In₂Ga₃Al₃N₈ (space group Pm, no. 6), Pm order with 43% unlike pairs by DFT (PBEsol) -> mean atomic volume 12 Å³ per atom
Pd₄Au₃Ag₂Sn₃ (space group P-3m1, no. 164) by PET-OMat-S (machine-learned potential) -> elastic stiffness constant C44 13.58 GPa, isotropic Poisson ratio (VRH) 0.446, speed of sound (longitudinal, polycrystalline) 3.168 km s⁻¹, transverse sound velocity v_t of the polycrystalline aggregate 0.986 km s⁻¹, θ_D from the mean sound velocity 127.3 K
Cu2ScAlO4 (space group P-3m1) by AM05 (remark: doubtful) -> hole conductivity effective mass (directional harmonic mean) 2.055 mₑ
InGaTe2 (space group P-6m2) by PBE+D3(BJ) (remark: without LO-TO splitting) -> highest optical phonon frequency at Γ 271 cm⁻¹
Sn₂GeSi (space group Pmm2, no. 25), -2% biaxial strain in the (001) plane by GFN1-xTB (tight binding) -> energy difference ΔE with respect to the unstrained lattice 5.503 meV atom⁻¹, avg. in-plane stress (+ = tension) -1.506 GPa
InScTe₃, ultrathin sheet by DFT (PBEsol) -> unit cell dimension a 4.156 Å, b-axis length 7.186 Å, average nearest-neighbor distance 2.865 Å, out-of-plane distance between the outermost atoms 6.893 Å
Sn₂ZrTiO₆ (space group Pmm2, no. 25) by r2SCAN meta-GGA -> unit cell dimension a 3.958 Å, b-axis length 7.847 Å, c-axis lattice parameter 4.441 Å, volumetric mass density 5.689 g/cm³, average nearest-neighbor distance 1.997 Å, minimum first-shell coordination distance d_min of O 1.724 Å
In₆Se₅S, ultrathin sheet, +2% biaxial strain in its plane by PBE0@PBE -> computed E_g 2.5 eV
hexagonal tungsten trioxide (space group P6/mmm, no. 191), at 6 GPa by r2SCAN meta-GGA -> computed E_g 1.0 eV [experimental value: WO3 (hexagonal, P6/mmm): band gap = 2.74 eV (nanostructure, UV-vis diffuse reflectance)]
hcp Ag (space group P63/mmc) by DFT-LDA -> density of states within about 0.2 eV of the Fermi energy 0.285 states/eV per atom, average band velocity magnitude at E_F 12.91 10⁵ m/s
Li₂ScTa (space group Pmm2, no. 25), +1.5% uniaxial strain along [100] by vdW-DF2 -> average band velocity magnitude at E_F 2.841 10⁵ m/s, energy difference ΔE with respect to the unstrained lattice 1.206 meV atom⁻¹, applied uniaxial stress (σ > 0 for tension) 1.176 GPa
GePtF₆ (space group R-3m, no. 166) by SevenNet-0 (machine-learned potential) -> lowest optical-branch frequency at the BZ center (negative for an imaginary mode) -142.3 cm⁻¹